First-principles data

monoclinic Cu<sub>2</sub>SiS<sub>3</sub> by HSE06 hybrid DFT → calculated bandgap energy 2.61 eV; vs experiment: band gap 2.56 eV (powder)
NbTi (No. 123), (1 1 0) surface, 12.1 Å film by HSE06 hybrid DFT → calculated bandgap energy 0.00 eV
Hf<sub>5</sub>N<sub>4</sub> (No. 166) by rev-vdW-DF2 → calculated bandgap energy 0.00 eV
AgAu<sub>3</sub>Sc<sub>2</sub> (No. 99) by SCAN+rVV10 → calculated bandgap energy 0.00 eV
AuAgSb (F-43m), (110) surface, 4.5 Å film by r2SCAN+SOC → calculated bandgap energy 0.00 eV
CuNiCoTi, film, in (110) orientation,, about 8 Å thick, with Mo for the outermost Cu by HISS → calculated bandgap energy 0.00 eV
RhNb (No. 10) by HSE06 hybrid DFT → calculated bandgap energy 0.00 eV; vs experiment: RhNb (phase not stated): band gap 0 eV (a metal, no gap)
CoLaPoO<sub>6</sub> (No. 149), (11-20) surface, 5.2 Å film by HISS → calculated bandgap energy 2.37 eV
MnSrSi (No. 129), (1 0 0) surface, 7.9 Å film by HSE06 hybrid DFT → calculated bandgap energy 0.00 eV
Au<sub>2</sub>ThSi<sub>2</sub> (No. 139) by DFT (PBEsol) → calculated bandgap energy 0.00 eV
InGa2AlS6 (C2/c), (001) surface, 12.4 Å film by HSE06 hybrid DFT → calculated bandgap energy 2.58 eV
RhLaSi (No. 198) by r2SCAN+D3(BJ)+SOC → calculated bandgap energy 0.00 eV; vs experiment: band gap 0 eV (cubic, a metal, no gap)
Sc4S3 (Cmmm) by SG4 → calculated bandgap energy 0.00 eV
CuAuLu<sub>2</sub> (No. 26) by rMS-RPBEl → calculated bandgap energy 0.00 eV
Sn<sub>4</sub>AuPd<sub>2</sub> (No. 166) by HSE06 hybrid DFT → calculated bandgap energy 0.00 eV
ScGe (No. 62), (0 0 1) surface, 10.8 Å film by MVS → calculated bandgap energy 0.00 eV
CoRh (No. 141), (1 1 0) surface, 9.0 Å film by HSE06 hybrid DFT → calculated bandgap energy 0.00 eV
ZnAgPdBa (No. 160), (11-20) surface, 11.2 Å film by DFT (PBEsol) → calculated bandgap energy 0.00 eV
Al<sub>4</sub>GaP<sub>2</sub>As<sub>3</sub> (No. 44), (1 0 0) surface, 4.0 Å film by DFT (PBEsol) → calculated bandgap energy 1.83 eV
Sc<sub>2</sub>AsSb (No. 166), (11-20) surface, 3.9 Å film by HSEsol → calculated bandgap energy 1.21 eV
Ta<sub>2</sub>CuO<sub>6</sub> (No. 44) by r2SCAN+D3(BJ)-ATM → calculated bandgap energy 1.10 eV; vs experiment: Ta2CuO6 (phase not stated): band gap 2.4 eV
In<sub>2</sub>Rh (No. 225) by WC+SOC → calculated bandgap energy 0.00 eV
NaH<sub>3</sub>ZnO<sub>3</sub> (No. 106), (1 1 0) surface, 7.6 Å film by HSEsol → calculated bandgap energy 4.89 eV
cubic double perovskite MoYBa<sub>2</sub>O<sub>6</sub> by HSE06 hybrid DFT → calculated bandgap energy 0.00 eV